Calculated properties

LiClO₄ in Pnma by revPBE+D3 => lattice parameter a 8.740 angstrom, b-axis lattice constant 6.859 angstrom, lattice constant c 4.864 angstrom [observed: a = 8.645, b = 6.851, c = 4.825 Å (173 K, diffraction, on the paper's own axes)]
spinel CdIn₂O₄ in Fd3̄m by BEEF-vdW => volume 14.6 A^3/atom [observed: volume 13.75 Å³/atom (diffraction)]
ErPO₄ in I4₁/amd by DFT-LDA => NAC-corrected ω_max at Γ 1194 cm-1
trigonal Li₂ZrF₆ by HSEsol => heat of formation -3.60 eV atom⁻¹
Tl3AsS4 in Pnma by HSE06, corrected for spin-orbit coupling => computed E_gap 2.55 eV [observed: band gap 1.8 eV]
PbF2 in Fm-3m, on the r2SCAN structure by r2SCAN with independent particles and G0W0's gap, where absorption reaches 1 per μm (remark: by direct transitions alone, 0.16 eV above the indirect gap) => computed Eg^opt 7.29 eV [observed: band gap 5.0 eV (cubic)]
Heusler Ni₂HfAl in Fm3̄m by GGA-PBE => spin magnetic moment of Ni 0.00 μ_B
α-Zn3P2 in P42/nmc by vdW-DF2 => lattice parameter a 8.396 angstrom, lattice constant c 12.106 angstrom [observed: a = 8.113, c = 11.473 Å (tetragonal)]